Computed values

Formula	Space group	System	Method	Remark	Result	experiment
triclinic HgGaAlS3Se	P1, triclinic	ε_biax = -1% in the (010) plane	PBEsol	-	static dielectric constant 11.3	-
orthorhombic Ba2PtCu	Amm2, orthorhombic	-	PBEsol	-	bulk modulus 33 GPa	-
GeSiC2	P-6m2	+1% uniaxial strain along [1-100]	r2SCAN+D3(BJ)	-	volume 15.1 Å³/atom	-
cubic antiperovskite Sr3GeO	-	using the Sr3SnO cell parameters	r²SCAN	without LO-TO splitting	highest zone-center phonon 250 cm-1	-
monoclinic In3GaTeSe3	Pm, monoclinic	-	PET-MAD-S 1.6 (machine-learned potential)	-	elastic Debye temperature 189.4 K	-
hexagonal ordered Zr0.5Ti0.5B2	P6/mmm, hexagonal	superlattice with 1/1 periodicity	PBEsol	doubtful: two programs disagree under PBEsol	resistivity at 300 K 5.6 μΩ cm	-
trigonal GeSi10C	P3m1, trigonal	-3% equibiaxial strain in (0001), other strain components zero	r²SCAN	-	lowest optical phonon at the zone centre (negative if imaginary) 68.41 cm⁻¹	-
rhombohedral In4NPAs2	R3m, rhombohedral	under uniaxial strain of -1% in the [1-100] direction	HSE06	-	calculated band gap 0.00 eV	-
monoclinic SnTiO3	P21/m, monoclinic	ε_biax = -1.2% in the (010) plane	rVV10	without LO-TO splitting	highest zone-center phonon 754 cm-1	unstrained SnTiO3 (R-3): highest zone-centre phonon 706 cm⁻¹ (powder, 300 K, Raman)
orthorhombic Ag2GeS2Te	Imm2, orthorhombic	-	TASK	-	hole mass (harmonic mean over directions) 0.301 m_e	-
tetragonal ordered Zr0.25Ti0.75Cu	P4mm, tetragonal	-	r²SCAN	-	volume 14.9 Å³/atom	-
orthorhombic YScPdAg	Amm2, orthorhombic	-	PBEsol	-	bulk modulus 87 GPa	-